- Zr<sub>2</sub>PdAg<sub>3</sub>In<sub>2</sub> (P-4m2): GGA-PBEsol lowest ω<sub>opt</sub>(Γ) (< 0 if imaginary) 27.61 cm⁻¹, ρ<sub>ab</sub> (phonon-limited, 300 K) 26.00 μΩ-cm, phonon-limited resistivity along the c axis at room temperature 25.25 μΩ-cm, e-ph coupling constant 0.276, electronic mean free path at room temperature 8.591 nm
- TiFe<sub>2</sub>Cr (P4/mmm): MACE-MPA-0 (machine-learned potential) Hill shear modulus 77.47 GPa, Young's modulus (Voigt–Reuss–Hill average) 197.0 GPa, elastic stiffness constant C<sub>11</sub> 224.8 GPa, elastic stiffness constant C<sub>12</sub> 110.1 GPa, elastic stiffness constant C<sub>13</sub> 100.6 GPa, elastic stiffness constant C<sub>33</sub> 220.9 GPa
- Nb<sub>2</sub>MoCo (P4/mmm): GGA-PBEsol atomic volume 15 Å^3/atom
- hexagonal PdTe: HSE12 lowest ω<sub>opt</sub>(Γ) (< 0 if imaginary) 77.89 cm⁻¹
- BaAuSn (Imm2): rev-vdW-DF2 (remark: doubtful: it includes the strain energy of another functional's geometry) formation energy per atom -0.8 eV/atom
- HfRu2TiO8 (Cmm2): GGA-PBEsol θ<sub>D</sub>^el 561.0 K
- Hf<sub>3</sub>N (R-3c): r2SCAN meta-GGA intrinsic resistivity at 300 K 74 μΩ-cm
- Ta<sub>5</sub>Fe (P4/mmm): PET-OMat-S (machine-learned potential) formation energy per atom 0.0 eV/atom
- LuAsO<sub>4</sub> (P4/nbm): GGA-PBEsol density 7.876 g cm⁻³, ⟨d<sub>NN</sub>⟩ 1.819 Å, cell length a 5.338 Å, unit cell dimension c 4.644 Å, ⟨d⟩ from the As site to its 4 NNs 1.721 Å
- NbTiSSe<sub>3</sub> (P3m1): GFN1-xTB (tight binding) (remark: doubtful: it relaxed to a cell whose proportions differ from the given one's by over 8%) atomic volume 18 Å^3/atom
- Nb<sub>4</sub>VN<sub>5</sub> (Amm2): HISS theoretical E<sub>gap</sub> 0.0 eV
- Sn<sub>3</sub>Si<sub>6</sub>C (Imm2), P = 4 GPa: HSE06 hybrid DFT atomic volume 21 Å^3/atom
- KSe4S4 (I-4): HSE06 hybrid DFT formation energy per atom 0.0 eV/atom
- hexagonal ZnTe (P6<sub>3</sub>mc), +1.2% biaxial strain parallel to (0001): GW (G0W0 from r2SCAN) theoretical smallest direct gap 2.438 eV [measured: ZnTe (P63mc): band gap 2.3 eV (nanostructure, micro-photoluminescence of single nanowires at room temperature)]
- Mg6Pd2Al (P-3m1): PET-MAD-S 1.6 (machine-learned potential) K<sub>0</sub> 63 GPa
- cubic HgTe (F-43m), ε_[111] = -1%, uniaxial: SG4 atomic volume 34 Å^3/atom [measured: unstrained HgTe (F-43m): volume 33.85 Å³/atom (diffraction)]
- Pd<sub>6</sub>Au<sub>2</sub>CdAg<sub>3</sub> (I4mm): TM theoretical E<sub>gap</sub> 0.0 eV
- Zr5Ru3 (P4/mmm), -2.25% uniaxial strain along [110]: HSE06 hybrid DFT theoretical E<sub>gap</sub> 0.0 eV
- Co<sub>2</sub>B (C2/m): GGA-PBEsol density of states within about 0.2 eV of the Fermi energy 1.091 states/eV per atom, spin polarisation in the vicinity of the Fermi level -55.16 %, Hill shear modulus 97.98 GPa, Young's modulus (Voigt–Reuss–Hill average) 262.6 GPa, largest on-site spin moment 1.034 μB, VRH Poisson's ratio 0.340 [measured: Co2B (I4/mcm): ordered moment 0.81 μB (single crystal, for Co, magnetometry)]
- BeAg2SiS4 (I-4): r2SCAN meta-GGA (remark: without LO-TO splitting) maximum zone-center phonon frequency (no LO-TO splitting) 522 cm⁻¹
- Mg3TaN3 (Cmcm), +2% biaxial strain in the (100) plane: MACE-MPA-0 (machine-learned potential) atomic volume 13 Å^3/atom
- InGa3Al2P6 (P3m1): OFR2 (remark: doubtful) effective mass of electrons 0.36 mₑ
- Mg<sub>2</sub>RuIn<sub>3</sub> (R-3m): GGA-PBEsol atomic volume 21 Å^3/atom
- Pb<sub>4</sub>SSe<sub>2</sub>Te (P2/m), +1.6% (001) biaxial strain, out-of-plane dimension fixed: r2SCAN meta-GGA (remark: without LO-TO splitting) maximum zone-center phonon frequency (no LO-TO splitting) 156 cm⁻¹
- La<sub>3</sub>Y<sub>3</sub>Li<sub>3</sub>Mg<sub>2</sub>Al (Imm2): MACE-MPA-0 (machine-learned potential) K<sub>0</sub> 32 GPa
- Rb<sub>2</sub>MgHgF<sub>6</sub> (Fm-3m): GGA-PBEsol VRH Poisson's ratio 0.332, polycrystalline longitudinal elastic wave velocity v<sub>l</sub> 4.259 km/s, polycrystalline transverse sound velocity 2.135 km/s, θ<sub>D</sub>^el 284.6 K
- Mn<sub>3</sub>Mo (Immm): GGA-PBEsol lowest ω<sub>opt</sub>(Γ) (< 0 if imaginary) 142.3 cm⁻¹
- Ge<sub>2</sub>Sn<sub>5</sub>Si (Cmm2): r2SCAN meta-GGA cell length a 4.387 Å, lattice parameter b 11.11 Å, unit cell dimension c 10.40 Å, density 5.023 g cm⁻³, ⟨d<sub>NN</sub>⟩ 2.620 Å, shortest bond length from Si to its first coordination sphere 2.623 Å
- Ce<sub>3</sub>SnO<sub>8</sub> (Pm-3m): r2SCAN meta-GGA effective mass of electrons 0.45 mₑ
- Zn3SO2 (Pm): r2SCAN meta-GGA Γ-point frequency of the computational cell's topmost phonon branch 535.9 cm⁻¹, alloy formation enthalpy from the R3m parent compounds ZnO and ZnS 103.6 meV atom⁻¹
- BeBr2 (Ibam): TM theoretical smallest direct gap 5.562 eV
- CdAl2Se4 (Cccm): HSE06 hybrid DFT theoretical smallest direct gap 1.277 eV [measured: CdAl2Se4 (I-4): band gap 3.08 eV (13 K, optical energy gap)]